C14H12N2O8 (P-1): theory against experiment

### Volume
| source | value | notes |
|---|---|---|
| r²SCAN+rVV10 | 8.75 Å³/atom | calculated |
| experiment | 9.19 Å³/atom | 150 K, diffraction |